Simulation summary

With DFT-PBEsol, we obtain for trigonal Y2Pt4GaPb (space group P-3m1) a density of 13.16 g/cm³ and a DOS at the Fermi level of 0.56 per eV per atom.

With r2SCAN+rVV10, we obtain for monoclinic Cs3Sr2Ta3O10 (space group P21/m) a calculated energy gap of 0.0 eV.

Calculations on CsBaBi2Nb3O12 (space group Cm) with DFT-r2SCAN yield a shear modulus G of 40 GPa and an E of 103 GPa.

With DFT-r2SCAN, we obtain for a (100)-oriented surface of triclinic AgInZrF8 (space group P-1) an E_surf of 0.5 J m⁻².

Calculations on orthorhombic SrBeF4 (space group Pnma) with DFT-HSE06 yield a calculated Eg^dir of 9.91 eV.

Calculations on tetragonal TaGe2 (space group I4/mmm) with DFT-r2SCAN yield a mean energy for a set of vacant lattice sites of 2.74 eV.

With DFT-r2SCAN, we obtain for a (101)-oriented surface of monoclinic Y2Sc4WN8 (space group C2/m) an E_surf of 2.0 J m⁻².

Calculations on orthorhombic HgF2·H2O (space group Pnma) with an optimally tuned hybrid (PBE-based, with a spin-orbit correction) yield a calculated direct–fundamental bandgap difference (optimally tuned hybrid functional) of 0.10 eV.

When InTe (Fm-3m) is measured, the volume is 29.22 Å³/atom (diffraction). With r2SCAN+rVV10, we obtain for InTe (space group R-3m) a V/N of 36 Å³ per atom.

Calculations on orthorhombic AgAl3AsPS2 (space group Pmc21) with DFT-HSE06 yield a calculated energy gap of 2.8 eV.

Calculations on Hg3CdZn4Se8 (space group P-4) with r2SCAN+rVV10 yield an E_form of -0.6 eV per atom.

With DFT-r2SCAN, we obtain for monoclinic Hf2O3S (space group P21/c) a density of 9.62 g/cm³, an energy relative to competing phases of 72 meV/atom and a cohesive energy Ec of 7.27 eV per atom.